DFT results

- InBSb₂ in P-4m2: PBEsol (remark: without LO-TO splitting) highest Γ-point phonon frequency 493 cm^-1
- gray elemental selenium, +3% isotropic strain within the (0001) plane: LAK hole effective mass m_h* harmonically averaged over directions 0.481 m₀; vs experiment: unstrained Se (trigonal, P3121): hole mass = 1.4 m_e (density-of-states)
- CuAlTe2, sheet, +3% uniaxial strain in its plane, at right angles to a shortest lattice vector: PW91 hole effective mass m_h* harmonically averaged over directions 0.401 m₀, strain-induced change in total energy 5.929 meV/atom
- KFeCr₂O₈ in C2/m, +1% isotropic strain within the (001) plane: PBE lattice parameter a 9.034 Å, cell parameter along the b axis 5.584 Å, cell length c 7.763 Å, density ρ 2.775 g/cm3, mean nearest-neighbour (NN) spacing 1.783 Å, d_min(Cr–first shell) 1.617 Å
- Sc₃GaGe in Pm-3m: PBE density ρ 3.650 g/cm3, mean nearest-neighbour (NN) spacing 2.715 Å, lattice parameter a 5.015 Å, average of the 6 shortest interatomic distances from the Ge site 2.507 Å
- CoNiCu in P3m1, -0.75% isotropic strain within the (10-10) plane: EAM (force field) mean atomic volume 11.2 Å^3/atom
- MoW₃Te₈, sheet: PBEsol CBM depth below vacuum 3.62 eV
- GaIn₃O₆ in Cm, +0.8% isotropic strain within the (001) plane: LDA calculated minimum vertical band gap 0.918 eV
- V2CN in R-3m: LDA mean density of states in a window of roughly ±0.2 eV centred on E_F 0.569 states/eV per atom, average Fermi velocity 3.632 10⁵ m/s
- FeB-type TiSi in Pnma, -2.25% biaxial strain in the (001) plane, other dimensions held: PET-OMat-S (machine-learned potential) strain-induced change in total energy 17.39 meV/atom, average in-plane stress (σ_xx + σ_yy)/2 (tensile > 0) -8.712 GPa
- Au₃Cu₃Sn₂ in R-3m: PW91 E_form 0.06 eV/atom
- Pd₂AuAg in Fm-3m: PET-MAD-S 1.6 (machine-learned potential) elastic constant C11 122.8 GPa, elastic constant C12 131.7 GPa, elastic constant C44 78.48 GPa
- copper in Fm-3m: revTPSS B_0 178 GPa; vs experiment: bulk modulus = 136.2 GPa (fcc, 300 K, electromagnetic acoustic resonance)
- copper(I) gallium oxide in P3m1, at a pressure of 2 GPa: r²SCAN+D4 magnetization M 0.05 μB/atom
- Cu₃In in Pm-3m, using the Cu₃Ge cell parameters: PBEsol mean density of states in a window of roughly ±0.2 eV centred on E_F 0.261 states/eV per atom, average Fermi velocity 12.34 10⁵ m/s, shear modulus (VRH average) 60.99 GPa, VRH-averaged elastic modulus E 167.4 GPa, elastic constant C11 253.4 GPa, elastic constant C12 201.4 GPa
- wurtzite ZnSe in P63mc: PBE+D3(BJ) elastic constant C33 122.8 GPa, elastic constant C44 21.97 GPa, Poisson's ratio (Hill) 0.314, longitudinal wave velocity of the polycrystalline aggregate 4.338 km s⁻¹, S-wave velocity of the polycrystalline material 2.261 km s⁻¹, Debye characteristic temperature from elastic data 265.3 K; vs experiment: ZnSe (F-43m): Poisson's ratio = 0.28 (polycrystal, CVD), longitudinal speed of sound = 4.37 km/s, transverse speed of sound = 2.46 km/s, Debye temperature = 273 K (from elastic constants, from measured elastic constants)
- Hf₄S₇Se in P3m1, -2.25% isotropic strain within the (0001) plane: PBE+D3(BJ) hole effective mass m_h* harmonically averaged over directions 0.312 m₀, strain-induced change in total energy 11.88 meV/atom, average in-plane stress (σ_xx + σ_yy)/2 (tensile > 0) -3.993 GPa
- Pd2AuBi in Fm-3m: PBEsol mean density of states in a window of roughly ±0.2 eV centred on E_F 0.370 states/eV per atom, average Fermi velocity 7.797 10⁵ m/s, shear modulus (VRH average) 25.98 GPa, VRH-averaged elastic modulus E 73.58 GPa, elastic constant C11 159.2 GPa, elastic constant C12 139.6 GPa
- Sr₂HfRuO₆ in C2/m: SevenNet-l3i5 (machine-learned potential) E_form -2.58 eV/atom
- MnFePd3Ni3 in P4mm, -1.5% biaxial strain in the (001) plane: PBE magnetization M 1.18 μB/atom
- HfSnGe₂O₈ in I-4m2: r2SCAN (remark: doubtful: it includes the strain energy of another functional's geometry) E_form -2.29 eV/atom
- Li2H2SbCl in Pm, at 2.5 GPa: TASK calculated minimum vertical band gap 1.136 eV
- wurtzite cadmium(II) selenide in P6₃mc: HSE06 calculated minimum vertical band gap 1.477 eV; vs experiment: band gap = 1.74 eV (α, 298 K)
- BiSbSTe₂, sheet: PBE (remark: doubtful) CBM depth below vacuum 4.16 eV
- AlB₅N₅P in P3m1, at a pressure of 2 GPa: PET-OMAD-S+D3(BJ) (machine-learned potential) mean atomic volume 8.8 Å^3/atom
- Ta₂NbV₃N₆ in P-6, +1% isotropic strain within the (0001) plane: MACE-MPA-0 (machine-learned potential) mean atomic volume 10.6 Å^3/atom
- rocksalt boron monophosphide: BLYP (remark: doubtful: it includes the strain energy of another functional's geometry) E_form 0.85 eV/atom; vs experiment: BP (cubic, F-43m): formation enthalpy = -29 kcal/mol (295 K, from violet phosphorus)
- Zn₃P₂O₈ in C2/c, [001] axis strained uniaxially by +2.4%: HSE06@PBE calculated energy band gap 5.28 eV
- CdHgZn₂Te₄ in R3m: PBEsol E_form -0.31 eV/atom
- HfZrSi2O8 in P-4m2: PBE calculated minimum vertical band gap 3.649 eV
- Cd₃NiS₄ in Amm2: PET-OMat-S (machine-learned potential) lowest optical phonon frequency at Γ (imaginary shown as negative) 39.82 cm^-1
- ScInSn in F-43m: PBEsol (remark: doubtful: the cell is unstable against strain in DFT) elastic constant C11 34.11 GPa, elastic constant C12 56.17 GPa, elastic constant C44 -21.40 GPa